First-principles data

According to optPBE-vdW, Si2CGe in Pmm2 has a volume of 16 Å³ per atom.

At the DFT (PBEsol) level, YPd2Ga in P63/mmc (at 9 GPa) shows a volume of 17 Å³ per atom.

At the r²SCAN+SOC level, Ca4Au4AsP3 in Fmm2 shows a volume of 21 Å³ per atom.

At the SevenNet-l3i5 (machine-learned potential) level, V₂Mn₃Si in R3̄m shows a volume of 12 Å³ per atom.

At the optB88-vdW level, Sc2Y in I4/mmm shows a volume of 27 Å³ per atom.

At the r²SCAN+rVV10 level, Ti₃Ru₂CoAl₃ in P6̄2m shows a volume of 14 Å³ per atom.

At the r²SCAN+rVV10 level, Bi₄SeTe₅ in R3̄m shows a volume of 34 Å³ per atom.

According to HSE06 hybrid DFT, Pd₆AgAu₃Sn₂ in Cm has a volume of 17 Å³ per atom.

According to r2SCAN meta-GGA, Sr₂ZnO₃ in Immm has a volume of 15 Å³ per atom.

At the HSE06 hybrid DFT level, NaMgCuF6 in P312 shows a volume of 13 Å³ per atom.

According to SCAN, ω-titanium (-0.75% uniaxial strain parallel to [0001]) has a volume of 17 Å³ per atom. In experiments on unstrained Ti (P63/mmc), the volume is 17.64 Å³/atom (diffraction).

At the HSE06 hybrid DFT level, CdZnTe₂ in P4̄m2 shows a volume of 32 Å³ per atom.

According to SevenNet-0 (machine-learned potential), Mg2Cd4S3Se3 in P3m1 (at 3 GPa) has a volume of 26 Å³ per atom.

At the PET-OMat-S (machine-learned potential) level, Ga₃PSb₂ in I4̄m2 (0.5 GPa) shows a volume of 27 Å³ per atom.

At the GAM level, Ba2YZrO6 in C2/m (+1.2% biaxial strain in the (001) plane) shows a volume of 17 Å³ per atom.

According to r²SCAN0, Al₂Ga₂SnAs₂Se in C2 has a volume of 24 Å³ per atom.

At the r²SCAN+rVV10 level, NbPt₂Zn₃ in P4/mmm shows a volume of 15 Å³ per atom.

At the DFT-LDA level, Zr₂N in I4₁/amd ((001) biaxial strain, ε = +4.5%) shows a volume of 16 Å³ per atom.

According to PET-MAD-S 1.6 (machine-learned potential), InAlB₂Sb₄ in Pmm2 has a volume of 24 Å³ per atom.

According to HSE06 hybrid DFT, LaAu₂B₂C in I4/mmm has a volume of 15 Å³ per atom.

According to r2SCAN meta-GGA, La₃YAl₄S₁₂ in Pm has a volume of 20 Å³ per atom.

According to HSE06 hybrid DFT, Ga6P3NSb2 in Cm has a volume of 21 Å³ per atom.

According to r2SCAN meta-GGA, K₄SSe in R3̄m has a volume of 36 Å³ per atom.

According to vdW-DF3-opt2, Sc₂ZrAuCu₂Al₃ in Amm2 has a volume of 17 Å³ per atom.

At the DFT (PBEsol) level, hexagonal cadmium(II) sulfide (+2% uniaxial strain parallel to [0001]) shows a volume of 25 Å³ per atom. Experimentally, unstrained CdS (P63mc) has a volume of 25.12 Å³/atom (diffraction).

At the HSE06 hybrid DFT level, Mg3Zn2O5 in C2/m (-1.5% biaxial strain in the (010) plane) shows a volume of 9 Å³ per atom.

At the PET-OMat-S+D3(BJ) (machine-learned potential) level, Sr₂ZnPAs in Cmc2₁ shows a volume of 26 Å³ per atom.

According to r²SCAN+D3(BJ)-ATM, B11 TiCu ((100) biaxial strain, ε = +1.2%) has a volume of 14 Å³ per atom. Experimentally, unstrained TiCu (P4/nmm) has a volume of 14.22 Å³/atom (diffraction).

At the r2SCAN meta-GGA level, B₅Al₃P₅As₃ in P3m1 shows a volume of 16 Å³ per atom.

At the MACE-MPA-0 (machine-learned potential) level, Cs₃ReO₄ in I4̄2m shows a volume of 25 Å³ per atom.

At the DFT (PBEsol) level, HfTi₅Mo₂Ga₄ in C2/m ((001) biaxial strain, ε = +1.6%) shows a volume of 16 Å³ per atom.

At the DFT (PBEsol) level, Rb₂Zn₂OSeS in Cm shows a volume of 22 Å³ per atom.